Computed values

Ti7O8N3 [C2/m] | DFT-PBEsol | atomic volume: 11 Å3/atom
PdBe2 [R-3m], spin-orbit: if heavy | anisotropic Eliashberg theory in r2SCAN | anisotropic Migdal–Eliashberg critical temperature Tc (r²SCAN, SOC-corrected where applicable): 0.5 K
zinc-blende CdTe [F4̄3m, No. 216] | G0W0 from r2SCAN (with r2SCAN's spin-orbit coupling added) | computed direct bandgap Eg,dir (G0W0 with SOC): 1.65 eV | computed G0W0+SOC direct–fundamental gap difference: 0.00 eV
Zn₂SrSb₂ [I4/mmm, No. 139], (001)-oriented surface | r2SCAN+rVV10 | γ_surf: 0.5 J/m²
V₂SiO₄ [Fd3̄m, No. 227], temperature: 600 | DFT-HSE06 (remark: without scattering by spins) | largest eigenvalue of the κl tensor at 600 K (HSE06 + BTE): 13.98 W m-1 K-1 | HSE06-BTE average κ_lat at 600 K with no isotope scattering: 13.99 W m-1 K-1 | phonon thermal conductivity along a at 600 K from the BTE with HSE06 force constants: 13.98 W m-1 K-1 | κ_lat along the b axis at 600 K from the phonon Boltzmann equation in HSE06: 13.98 W m-1 K-1 | component of the lattice thermal conductivity tensor along c at 600 K (DFT-HSE06, BTE): 13.98 W m-1 K-1
Al₂AcLaO₆ [P4/mmm, No. 123] | DFT-HSE06 | computed minimum direct band gap: 5.26 eV | computed band gap with SOC: 5.14 eV | ρ: 7.72 g cm⁻³ | signed distance to the hull of all other phases (positive above): 6 meV atom⁻¹
MgGa2Se2S2 [C2] | DFT-r2SCAN | ρ: 3.83 g cm⁻³ | signed distance to the hull of all other phases (positive above): 25 meV atom⁻¹ | energy of cohesion: 3.63 eV/atom
beta-LiAsSe₂ | r2SCAN+rVV10 | atomic volume: 22 Å3/atom [experimental value: volume 21.74 Å³/atom (100 K, diffraction)]